HSE06+D3 gives delafossite CuInO2 a mean atomic volume of 13.4 A^3/atom. As measured, CuInO2 (R-3m) has a volume of 13.60 Å³/atom (diffraction).